DFT results

Task: estimate the PBEsol+D3(BJ) result for a tin dopant on an aluminum site in ordered Al0.5In0.5GaO3 in R3, rhombohedral (1 out of 4).
Answer: theoretical widest band gap in the vicinity of the Fermi level 2.122 eV and theoretical E_LUMO − E_HOMO 0.000 eV

Task: estimate the HSEsol result for a neutral indium antisite on the aluminum site (site 1 of 2) in Al2InO6Sc in R3, rhombohedral (supercell size: 40 atoms).
Answer: theoretical widest band gap in the vicinity of the Fermi level 5.022 eV and theoretical E_LUMO − E_HOMO 5.022 eV

Q: What does PBE give for an iodine dopant on a bromine site in a sheet of BrGe2P (1 out of 8)?
A: The theoretical widest band gap in the vicinity of the Fermi level is 1.180 eV and the theoretical E_LUMO − E_HOMO is 1.180 eV.

Task: estimate the PBEsol result for a tin dopant on an aluminum site in ordered Sc0.25Ga0.5Al0.25N in P-42m, tetragonal (1 out of 4).
Answer: theoretical widest band gap in the vicinity of the Fermi level 2.111 eV and theoretical E_LUMO − E_HOMO 0.000 eV

Q: What does HSE06 give for a neutral Si-on-C antisite (site 3 of 8) in SnSi7C8 in Pm (32-atom cell)?
A: The theoretical widest band gap in the vicinity of the Fermi level is 1.668 eV and the theoretical E_LUMO − E_HOMO is 1.668 eV.

Task: estimate the HSE06 result for ordered Na0.5Li0.5S in P3m1, trigonal.
Answer: theoretical widest band gap in the vicinity of the Fermi level 2.146 eV and theoretical E_LUMO − E_HOMO 2.146 eV

Task: estimate the HSEsol result for AlInS3 in R32, rhombohedral.
Answer: theoretical widest band gap in the vicinity of the Fermi level 2.623 eV and theoretical E_LUMO − E_HOMO 2.623 eV

Task: estimate the LDA result for a neutral vacancy on the germanium sublattice (site 2 of 3) in ordered Si0.25Ge0.75SSe in P1, triclinic (supercell size: 36 atoms).
Answer: theoretical widest band gap in the vicinity of the Fermi level 0.917 eV and theoretical E_LUMO − E_HOMO 0.917 eV

Q: What does HSE03 give for a neutral Se-on-S antisite in Cd2SSe in Pmn21 (32-atom cell)?
A: The theoretical widest band gap in the vicinity of the Fermi level is 1.732 eV and the theoretical E_LUMO − E_HOMO is 1.732 eV.

Task: estimate the r²SCAN result for a neutral Ge-on-Si antisite in ZrSi4GeN8 in I-4 (28-atom cell).
Answer: theoretical widest band gap in the vicinity of the Fermi level 2.875 eV and theoretical E_LUMO − E_HOMO 2.875 eV

Task: estimate the HSE06 result for a neutral vacancy on the germanium sublattice in ordered Ge1.5Si1.5N4 in R3, rhombohedral (supercell size: 28 atoms).
Answer: theoretical widest band gap in the vicinity of the Fermi level 2.162 eV, theoretical E_LUMO − E_HOMO 1.391 eV, net spin magnetisation per cell 4 μ_B and largest local spin magnetic moment μ_spin 0.578 μ_B

Q: What does LDA give for F substituting for O in rutile HfO2 in P42/mnm (25% F)?
A: The theoretical widest band gap in the vicinity of the Fermi level is 3.188 eV and the theoretical E_LUMO − E_HOMO is 0.000 eV.
Experiment gives undoped HfO2 (P21/c) a band gap of 5.9 eV.

Q: What does PBE give for a bismuth dopant on a tin site in HfO4Sn in Cmmm, orthorhombic (+1.6% biaxial strain in the (100) plane ({110} in the parent tetragonal cell), 1/4 doping)?
A: The theoretical widest band gap in the vicinity of the Fermi level is 1.497 eV and the theoretical E_LUMO − E_HOMO is 0.000 eV.

Q: What does B3LYP give for a neutral vacancy on the selenium sublattice (site 4 of 4) in SSeW in Pm, monoclinic (supercell size: 24 atoms)?
A: The theoretical widest band gap in the vicinity of the Fermi level is 1.518 eV and the theoretical E_LUMO − E_HOMO is 1.518 eV.
In experiments on SSeW (P3m1), the optical gap is 1.9 eV (film, 1 layer, 0 K, photoluminescence).

Q: What does PBEsol give for ordered Sr0.5Ca0.5F2 in R-3m, rhombohedral ((0001) biaxial strain ε = -1.5% (a {111} plane of the underlying cubic structure))?
A: The theoretical widest band gap in the vicinity of the Fermi level is 7.035 eV and the theoretical E_LUMO − E_HOMO is 7.035 eV.

Task: estimate the HSE06@PBE result for MgCdSSe in R3m.
Answer: theoretical widest band gap in the vicinity of the Fermi level 2.610 eV and theoretical E_LUMO − E_HOMO 2.610 eV

Task: estimate the HSE06@PBE result for a neutral cadmium antisite on the zinc site (site 2 of 2) in ordered Cd0.5Zn0.5S in P3m1, trigonal (supercell size: 32 atoms).
Answer: theoretical widest band gap in the vicinity of the Fermi level 2.398 eV and theoretical E_LUMO − E_HOMO 2.398 eV

Task: estimate the HSE06+D3(BJ)-ATM result for a neutral Nb interstitial in TaNbO5 in P21/m (28-atom cell).
Answer: theoretical widest band gap in the vicinity of the Fermi level 2.286 eV, theoretical E_LUMO − E_HOMO 0.175 eV, net spin magnetisation per cell 1 μ_B and largest local spin magnetic moment μ_spin 0.570 μ_B

Task: estimate the r²SCAN result for an antimony dopant on a lead site (site 2 of 2) in CdPb3S4 in Pmmm, orthorhombic (doped with 8.33% antimony).
Answer: theoretical widest band gap in the vicinity of the Fermi level 0.404 eV and theoretical E_LUMO − E_HOMO 0.000 eV

Q: What does PBEsol give for willemite-II Si3N4 in I-43d?
A: The theoretical widest band gap in the vicinity of the Fermi level is 3.984 eV and the theoretical E_LUMO − E_HOMO is 3.984 eV.
In the lab, Si3N4 (amorphous) shows a band gap of 5.0 eV (stoichiometric).

Q: What does PBE+D4 give for a neutral vacancy on the nitrogen sublattice (next to 3 Al and 1 In) in Al2InN3 in Cmc2_1, orthorhombic (supercell size: 24 atoms)?
A: The theoretical widest band gap in the vicinity of the Fermi level is 1.445 eV and the theoretical E_LUMO − E_HOMO is 0.000 eV.

Task: estimate the HSE06+D3(BJ) result for a neutral vacancy on the magnesium sublattice in Bi2Mg2Yb in P-3m1, trigonal ((0001)-oriented, in-plane biaxial strain of -1.2%, supercell size 30 atoms) (remark: 4f levels left out).
Answer: theoretical widest band gap in the vicinity of the Fermi level 0.807 eV and theoretical E_LUMO − E_HOMO 0.000 eV
Experiment gives undoped Bi2Mg2Yb (P-3m1) a band gap of 0.2 eV (powder, thermal gap from Arrhenius fit of intrinsic resistivity).

Task: estimate the r²SCAN0 result for CdP2Sn chalcopyrite.
Answer: theoretical widest band gap in the vicinity of the Fermi level 2.002 eV and theoretical E_LUMO − E_HOMO 2.002 eV
Experiment gives it a band gap of 1.17 eV (chalcopyrite).

Q: What does PBEsol give for Sb substituting for Si (site 2 of 2) in HfSnSi2O8 in I-4m2 (1 in 6)?
A: The theoretical widest band gap in the vicinity of the Fermi level is 1.212 eV and the theoretical E_LUMO − E_HOMO is 0.110 eV.

Q: What does B3LYP give for a neutral vacancy on the oxygen sublattice in O2Te in P4_32_12, tetragonal (supercell size: 24 atoms)?
A: The theoretical widest band gap in the vicinity of the Fermi level is 2.679 eV and the theoretical E_LUMO − E_HOMO is 2.679 eV.
Experiment gives undoped O2Te (P41212) a band gap of 3.58 eV (powder, 295 K, diffuse reflectance).

Q: What does HSE06@PBE give for a neutral vacancy on the chlorine sublattice in vacancy-ordered double perovskite Cl6Cs2Sn (supercell size: 36 atoms)?
A: The theoretical widest band gap in the vicinity of the Fermi level is 2.352 eV, the theoretical E_LUMO − E_HOMO is 0.864 eV and the largest local spin magnetic moment μ_spin is 0.203 μ_B.
Experimentally, undoped Cl6Cs2Sn (Fm-3m) has an optical gap of 4.66 eV (diffuse reflectance).

Task: estimate the PBE0 result for ordered In0.75Ga0.25P0.125As0.875 in Pm, monoclinic.
Answer: theoretical widest band gap in the vicinity of the Fermi level 1.148 eV and theoretical E_LUMO − E_HOMO 1.148 eV

Task: estimate the PBEsol result for a silicon dopant on a phosphorus site in AlP in Imm2, orthorhombic (-1% biaxial strain in the (110) plane, 1/16 doping).
Answer: theoretical widest band gap in the vicinity of the Fermi level 1.004 eV and theoretical E_LUMO − E_HOMO 0.000 eV
When undoped AlP (zincblende, F-43m) is measured, the band gap is 2.45 eV (298 K, indirect).

Task: estimate the LDA result for a neutral vacancy on the tin sublattice (site 1 of 2) in ordered Mg0.5Zn0.5SnO3 in R3, rhombohedral (supercell size: 40 atoms).
Answer: theoretical widest band gap in the vicinity of the Fermi level 1.544 eV and theoretical E_LUMO − E_HOMO 0.000 eV

Task: estimate the PBEsol result for a neutral K vacancy (site 2 of 2) in K4NaCl5 in C2/m (30-atom cell).
Answer: theoretical widest band gap in the vicinity of the Fermi level 5.112 eV and theoretical E_LUMO − E_HOMO 0.000 eV

Task: estimate the BLYP result for defect chalcopyrite CdGa2Se4.
Answer: theoretical widest band gap in the vicinity of the Fermi level 1.395 eV and theoretical E_LUMO − E_HOMO 1.395 eV
Measurements on it find a band gap of 2.43 eV.

Task: estimate the HSE06@PBE result for F substituting for O (site 5 of 5) in Y2GeSiO7 in Cm (1 in 21).
Answer: theoretical widest band gap in the vicinity of the Fermi level 3.628 eV, theoretical E_LUMO − E_HOMO 1.425 eV, net spin magnetisation per cell 1 μ_B and largest local spin magnetic moment μ_spin 0.161 μ_B